crystal  symmetry  system  theory  remark  result  experiment
HfPdNiAl  F-43m  -  LDA (VWN)  -  computed band gap 0.00 eV  -
InGaMgO₄  R3m  biaxial ε∥ = -0.8%, (0001) plane  DFT (r2SCAN)  -  volume 11.5 Å³/atom  -
C₇H₉NO₂S  P1  -  HSE06+D3  doubtful  hole mass (harmonic mean over directions) 4.246 m_e  -
ordered Hf₀.₇₅Zr₀.₂₅O₂  I-42m  biaxial ε∥ = -1%, (001) plane  DFT (r2SCAN)  -  lattice constant a 5.016 Å; lattice constant c 10.47 Å; density 9.516 g/cm³; mean distance to the nearest neighbour 2.050 Å; shortest distance from Zr to its first shell of neighbours 2.062 Å; longest distance from Zr to its first shell of neighbours 2.062 Å  -
Ti₃Sn  Pm-3m  biaxial ε∥ = +0.8%, (001) plane  DFT (r2SCAN)  -  density 6.052 g/cm³; mean distance to the nearest neighbour 2.932 Å; shortest distance from Ti to its first shell of neighbours 2.932 Å; longest distance from Ti to its first shell of neighbours 2.961 Å; strain normal to the (001) plane -1.205 %  unstrained Ti3Sn (P63/mmc): density = 6 g/cm³
CBrN  Pmmn  -  PET-MAD-S 1.6+D3(BJ) (machine-learned potential)  -  volume 22.3 Å³/atom  -
ScVB₂O₆  R-3  -  hybrid DFT (HSE06)  -  volume 9.5 Å³/atom  -
ordered CuCo₄In₂.₅Ga₀.₅  I4/mmm  -  DFT (r2SCAN)  -  magnetic moment 0.61 μB/atom  -
SiTe2  I-42d  at 6 GPa  hybrid DFT (HSE06)  -  volume 27.5 Å³/atom  -
BaCoO₂  Cmme  biaxial ε∥ = -0.75%, (010) plane  rigid-ion Morse (force field)  -  volume 15.0 Å³/atom  unstrained BaCoO2 (P3121): volume = 16.62 Å³/atom (diffraction)
AuPd₄In  Cmmm  -  AM05  doubtful: it includes the strain energy of another functional's geometry  formation energy -0.30 eV/atom  -
Ta₆O  C2/m  P = 6 GPa  DFT (r2SCAN)  -  lattice constant a 9.327 Å; lattice constant b 11.18 Å; lattice constant c 5.071 Å; density 16.39 g/cm³; mean distance to the nearest neighbour 2.260 Å; shortest distance from O to its first shell of neighbours 2.174 Å  -